Ho2Zn17 (R-3m): calculated and measured properties

Volume
- calculated, DFT-r2SCAN: 15.32 Å³/atom
- expt.: 16.00 Å³/atom (diffraction)